sodium niobate (NaNbO$_3$) in No. 6 was studied in SevenNet-0 (machine-learned potential) (remark: doubtful), where its formation energy equals -2.44 eV/atom. Measurements on NaNbO3 (Pbcm) find a formation enthalpy of -1315.9 kJ/mol (298 K).
CuNi2O3 in I4/mmm was studied in PBEsol (remark: doubtful: it includes the strain energy of another functional's geometry), where its formation energy equals -0.66 eV/atom.
Within PBEsol, lutetium fluoride (LuF$_3$) in No. 165 (uniaxial [0001] strain of +2.4%) is found to have a lattice constant a of 6.515 Å, a lattice constant c of 6.918 Å, a density of 9.089 g/cm³, a mean distance to the nearest neighbour of 2.216 Å, a shortest distance from Lu to its first shell of neighbours of 2.180 Å and a longest distance from Lu to its first shell of neighbours of 2.380 Å. In experiments on unstrained LuF3 (Pnma), the density is 8.3 g/cm³.
ZnCdV$_2$O$_7$ in No. 12 (67% unlike-species pairs, C2 ordering) was studied in PET-OMAD-S (machine-learned potential), where its shear modulus (Hill average) equals 23.20 GPa, its Young's modulus (Hill average) equals 64.32 GPa, its highest zone-centre vibration of the computed cell equals 895.3 cm⁻¹, its energy relative to the C2 order with 100% unlike pairs equals -1.694 meV/atom, its Poisson's ratio (Hill average) equals 0.386 and its longitudinal speed of sound in a polycrystal equals 5.227 km/s.
SrBiSi$_2$ in No. 123 (pressure: 0.5 GPa) was studied in PBE, where its density of states within about 0.2 eV of the Fermi level equals 0.612 states/eV per atom.
Al$_2$PAs in No. 156 ((0001) in-plane biaxial strain of +1%) was studied in MACE-MPA-0 (machine-learned potential), where its energy relative to the unstrained cell equals 2.296 meV/atom and its mean in-plane stress, positive in tension equals 1.658 GPa.
Within r2SCAN+rVV10, BaMnSb$_2$ in No. 139 (pressure: 1.5 GPa) is found to have a magnetic moment of 0.00 μB/atom.
Ga$_2$Al$_4$AsPSb$_4$ in No. 156 was studied in PBE, where its formation energy equals -0.23 eV/atom.
Within PBE+D3(BJ), GaB$_5$N$_4$P$_2$ in No. 38 is found to have a formation energy of -0.29 eV/atom.
MnPdAsCl in No. 156 (pressure: 4 GPa) was studied in PBE, where its mean Fermi velocity equals 2.873 10⁵ m/s and its largest spin moment on one atom equals 2.878 μB.
Within PBE, wurtzite CdSe in P63mc (+2.4% biaxial strain in the (0001) plane, other dimensions held) is found to have a lowest optical phonon at the zone centre (negative if imaginary) of 38.51 cm⁻¹.
Cu2CdSiTe4 in I-42m (at 4 GPa) was studied in PBEsol, where its hole mass (harmonic mean over directions) equals 0.141 m_e.
Ba$_2$YBiO$_6$ in No. 123 was studied in HSEsol, where its calculated smallest direct gap equals 1.862 eV.
Within PBE, calcium hydride (CaH$_2$) in No. 137 (pressure: 16 GPa) is found to have a density of 2.218 g/cm³, a mean distance to the nearest neighbour of 2.170 Å and a shortest distance from Ca to another atom of 2.170 Å. Measurements on CaH2 (distorted PbCl2 type, Pnma) at ambient pressure find a density of 1.9 g/cm³.
LiCu$_2$Zn in No. 123 was studied in PBE, where its elastic constant C13 equals 73.80 GPa, its elastic constant C33 equals 106.0 GPa, its elastic constant C44 equals 58.49 GPa, its Poisson's ratio (Hill average) equals 0.316, its longitudinal speed of sound in a polycrystal equals 4.459 km/s and its transverse speed of sound in a polycrystal equals 2.312 km/s.
A 2D slab of Sn$_2$GeMgO$_4$ was studied in HSE06@PBE, where its calculated smallest direct gap equals 3.324 eV.
Within PBEsol, Cd$_3$ZnSe$_4$ in No. 156 (uniaxial [11$\bar{2}$0] strain of +4.5%) is found to have a lattice constant a of 4.186 Å, a lattice constant c of 13.72 Å, a density of 5.552 g/cm³, a mean distance to the nearest neighbour of 2.557 Å, a shortest distance from Cd to its first shell of neighbours of 2.611 Å and a longest distance from Cd to its first shell of neighbours of 2.634 Å.
Sn in Ia-3 was studied in PBE, where its density of states within about 0.2 eV of the Fermi level equals 0.269 states/eV per atom.
Within PBEsol, Ir$_2$PtNiSi$_4$ in No. 6 ((100) in-plane biaxial strain of -1.2%) is found to have a lattice constant a of 5.362 Å, a lattice constant b of 3.456 Å, a lattice constant c of 5.910 Å, a density of 11.38 g/cm³, a mean distance to the nearest neighbour of 2.366 Å and a shortest distance from Pt to its first shell of neighbours of 2.380 Å.
Within PBE, MgZn3O4 in Amm2 is found to have a lattice constant a of 3.295 Å, a lattice constant b of 7.928 Å, a lattice constant c of 7.903 Å, a density of 4.576 g/cm³, a mean distance to the nearest neighbour of 1.970 Å and a shortest distance from O to its first shell of neighbours of 1.962 Å.
CaMgTe$_2$ in No. 156 ((0001) in-plane biaxial strain of +1.2%) was studied in GW (G₀W₀@PBE), where its calculated smallest direct gap equals 3.442 eV.
In$_3$GaO$_6$ in No. 146 was studied in PBE, where its lattice constant a equals 5.441 Å, its lattice constant c equals 14.41 Å, its density equals 6.880 g/cm³, its mean distance to the nearest neighbour equals 2.073 Å, its shortest distance from O to its first shell of neighbours equals 1.994 Å and its longest distance from O to its first shell of neighbours equals 2.305 Å.
NiAs-type iron telluride (uniaxial [0001] strain of -1%) was studied in PBEsol, where its lattice constant a equals 4.022 Å, its lattice constant c equals 4.926 Å, its density equals 8.827 g/cm³, its mean distance to the nearest neighbour equals 2.546 Å, its shortest distance from Te to its first shell of neighbours equals 2.629 Å and its longest distance from Te to its first shell of neighbours equals 2.629 Å. In the lab, unstrained FeTe (NiAs type, P63/mmc) shows a = 3.808, c = 5.662 Å. In the lab, unstrained FeTe (P4/nmm) shows a density of 6.8 g/cm³.
VTe2 in P-3m1 was studied in PBE, where its magnetic moment equals 0.30 μB/atom.
Within MACE-MPA-0 (machine-learned potential), rock-salt scandium nitride is found to have a shear modulus (Hill average) of 164.3 GPa, a Young's modulus (Hill average) of 383.8 GPa, an elastic constant C11 of 387.8 GPa, an elastic constant C12 of 94.81 GPa, an elastic constant C44 of 177.5 GPa and a Poisson's ratio (Hill average) of 0.168.
Within HSE06@PBE, indium phosphate (InPO$_4$) in No. 152 is found to have a calculated smallest direct gap of 5.106 eV.
Within PET-OMAD-S (machine-learned potential), Pb$_3$C$_2$Ge in No. 119 is found to have a lowest optical phonon at the zone centre (negative if imaginary) of 44.31 cm⁻¹.
CaNiAl$_9$ in No. 194 was studied in PBE, where its lattice constant a equals 7.564 Å and its lattice constant c equals 7.945 Å. In experiments on it, a = 7.6, c = 7.946 Å (diffraction).
YScGa$_4$N$_6$ in No. 8 (+2.4% biaxial strain parallel to (001), zero out-of-plane strain) was studied in GLLB-SC, where its electron effective mass equals 0.37 m_e.
Within PBE, CsAs$_4$F$_{13}$ in No. 82 (remark: doubtful: it includes the strain energy of another functional's geometry) is found to have a formation energy of -2.25 eV/atom.
Ta$_2$WMoSe$_8$ in No. 25 (+3.6% biaxial strain parallel to (010), zero out-of-plane strain) was studied in LDA, where its calculated band gap equals 0.00 eV.
TiRu$_2$Ag in No. 123 was studied in PBE (remark: doubtful: it includes the strain energy of another functional's geometry), where its formation energy equals 0.04 eV/atom.